- ordered CdS0.75Se0.25 (Pm): DFT (PBEsol) (remark: doubtful) static dielectric constant ε_0 10.0
- ScAlN2 (P4/mmm): DFT (PBE) (remark: doubtful) static dielectric constant ε_0 95.9
- hexagonal La2O3 (P-3m1): DFT (PBE) static dielectric constant ε_0 30.0; vs experimental value: static permittivity 30 (approximate value)
- Al2CS (R3m), biaxial ε_∥ = -3%, (0001) plane: DFT (PBE) static dielectric constant ε_0 11.1
- ScCu2InO4 (C2/m), uniaxial strain ∥ [001]: +3%: DFT (PBEsol) (remark: doubtful) static dielectric constant ε_0 11.7
- MgZnO2 (P4/mmm), -1% uniaxial strain along [100]: DFT (LDA) static dielectric constant ε_0 14.7
- double perovskite Ba2ScNbO6 (Fm-3m), biaxial ε_∥ = +1.6%, (001) plane: DFT (PBEsol) static dielectric constant ε_0 80.1; vs experimental value: unstrained Ba2ScNbO6 (phase not stated): static permittivity 35.7 (ceramic, microwave)
- CdGa2S4 (Fd-3m): DFT (PBEsol) static dielectric constant ε_0 15.0; vs experimental value: CdGa2S4 (I-4): static permittivity 12.3 (in the basal plane, 300 K)
- ordered Sc0.8Ga0.2N (Immm): DFT (PBEsol) (remark: doubtful) static dielectric constant ε_0 69.3
- ZnTe (F-43m), -0.8% biaxial strain in the (001) plane: DFT (PBEsol) (remark: doubtful) static dielectric constant ε_0 11.4; vs experimental value: unstrained ZnTe (F-43m): static permittivity 10.1 (300 K)
- YGaN2 (P3m1), biaxial ε_∥ = +2.4%, (0001) plane: DFT (PBEsol) (remark: doubtful) static dielectric constant ε_0 15.9
- 2H-SnS2 (P-3m1), +0.8% biaxial strain in the (0001) plane: PBE+D3(BJ) static dielectric constant ε_0 15.8; vs experimental value: unstrained SnS2 (P-3m1): static permittivity 17.8 (in the basal plane)